* tetragonal Rh2Os2Lu5La (P4/mmm, no. 123): r2SCAN cell volume per atom 21.5 A^3/atom
* trigonal AlBaGeH (P3m1, no. 156), temperature: 300, bands: hse06, carriers: holes, doping: 19: AMSET without the carriers' screening of phonons (r²SCAN's bands fitted to HSE06's, with spin-orbit coupling) S (AMSET, p = 10¹⁹ cm⁻³, T = 300 K) 265 uV/K
* orthorhombic PdSiS (Pca21, no. 29): r2SCAN electronic contribution to the dielectric constant 17.19
* monoclinic calcium aluminum silicon nitride (Cm, no. 8): r2SCAN mass density 3.25 g/cc, cohesive energy of the solid 5.61 eV atom⁻¹; vs experiment: CaAlSiN3 (Cmc21): density 3.26 g/cm³ (Eu2+-activated phosphor)
* FeO2 (Ima2): r2SCAN largest principal effective mass of holes 5.611 m0, splitting between the top two valence bands at the VBM 0.61 eV
* ThHgSbP (P3m1): HSE06 static εr 29.7
* A15 triniobium germanide (Pm-3n, no. 223): r2SCAN mass density 8.56 g/cc, cohesive energy of the solid 6.13 eV atom⁻¹, N(EF) 1.34 per eV per atom; vs experiment: density 8.47 g/cm³ (β-W type, X-ray density)
* monoclinic mercury(I) molybdate (C2/c, no. 15): a learned potential, harmonic, on a structure that the potential relaxed and DFT didn't lowest Γ-point optical phonon frequency from a machine-learned potential (negative if imaginary) 33 cm-1, ω_max(Γ) (MLIP, no LO-TO splitting) 904 cm-1, MLIP-predicted frequency of the softest cell-doubling mode (negative for an unstable mode) 6 cm-1, frequency of the most unstable phonon mode with a machine-learned interatomic potential (negative, or 0 if all modes are stable) 0 cm-1, highest phonon wavenumber calculated with a machine-learning force field 910 cm-1, average phonon frequency from a machine-learning interatomic potential 299 cm-1
* orthorhombic lithium zinc vanadate (Cmcm, no. 63): HSE06 theoretical band gap 4.64 eV
* BiMg2InO6 (R3): r2SCAN mass density 6.61 g/cc, signed distance to the hull of all other phases (positive above) -4 meV per atom, cohesive energy of the solid 4.51 eV atom⁻¹
* tetragonal NbCsN2 (I-42d, no. 122): r2SCAN cell volume per atom 21.2 A^3/atom
* rhombohedral AlCl3F6 (R-3, no. 148): HSE06 theoretical minimum direct band gap 4.54 eV, mass density 1.90 g/cc, signed distance to the hull of all other phases (positive above) 190 meV per atom
* monoclinic Ac2La4B2N7 (C2/m, no. 12): r²SCAN+rVV10 signed spin polarisation of the current (majority +, minority −) 0.0 %, square root of the Fermi-surface average of v_F² 4.10 10⁵ m/s, lowest Drude plasma frequency in any crystal direction 0.50 eV, ρλ figure of merit 105.4 10⁻¹⁶ Ω m², ρλ along the best axis 42.8 10⁻¹⁶ Ω m², ρ0λ along the worst transport axis 678.5 10⁻¹⁶ Ω m²
* monoclinic barium pyroarsenate (C2, no. 5): r2SCAN (remark: without LO-TO splitting) maximum zone-center phonon frequency (no LO-TO splitting) 878 cm-1
* monoclinic PdCu2Cs4S6 (C2/m, no. 12): r2SCAN ΔHf -0.85 eV atom⁻¹
* hexagonal BaGe3 (P63/mmc, no. 194), compare: mixture: RPBE against the same mixture ΔE_RPBE vs. competing-phase mixture 46 meV per atom
* orthorhombic Ru2Lu7Te2 (Imm2, no. 44): r²SCAN+rVV10, from the Fermi surface mean plasma frequency 1.65 eV
* monoclinic dipotassium tetrabromozincate (P21, no. 4): r²SCAN+rVV10 net magnetization 0.00 μB/atom
* TlTe2 (I4/mmm): r²SCAN+rVV10, from the optical spectrum conduction-electron plasma energy 6.83 eV
* orthorhombic Ru3Hf2ScSi3 (Ima2, no. 46), NM calculation: r²SCAN+rVV10 ΔHf -1.00 eV atom⁻¹
* orthorhombic BeWPaB (P212121, no. 19): r2SCAN cell volume per atom 14.0 A^3/atom
* hexagonal TlY2 (P63/mmc, no. 194): r²SCAN+rVV10 largest atom-resolved magnetic moment 0.39 μB, μ0M 0.13 T, modulus of the electron spin polarization P(EF) 80 %, min(E_non-FM) − EFM 22 meV per magnetic atom
* orthorhombic NbBa3Sb3O (Pnma, no. 62): r²SCAN+rVV10 with independent particles and HSE06's gap, where absorption reaches 1 per μm (remark: by direct transitions alone, 0.16 eV above the indirect gap) photon energy at α = 1 × 10⁴ cm⁻¹ 1.34 eV
* Zn8BN (P3m1): r2SCAN net magnetization 0.00 μB/atom
* Zr2TiMoGe2 (Immm): linear response in PBEsol λ 0.30
* orthorhombic TaBiOF6 (Pnma, no. 62): r2SCAN ΔHf -3.03 eV atom⁻¹
* LaI (Fm-3m): r²SCAN+rVV10 cell volume per atom 33.3 A^3/atom; vs experiment: LaI (P63/mmc): volume 32.46 Å³/atom (diffraction)
* tetragonal Pa2O3N (P-4m2, no. 115): r2SCAN net magnetization 0.17 μB/atom
* tetragonal HfCsIO6 (P4122, no. 91): r²SCAN+rVV10 lowest optical phonon frequency 25 cm-1, highest phonon frequency at Γ with the non-analytical term correction 916 cm-1
* LuSi (Cmcm): r²SCAN, from the optical spectrum conduction-electron plasma energy 4.25 eV
* hexagonal trirubidium arsenide (P63/mmc, no. 194): HSE06 theoretical minimum direct band gap 0.50 eV
* trigonal Hg3As4O12 (P-31m, no. 162): r²SCAN+rVV10 ΔHf -1.15 eV atom⁻¹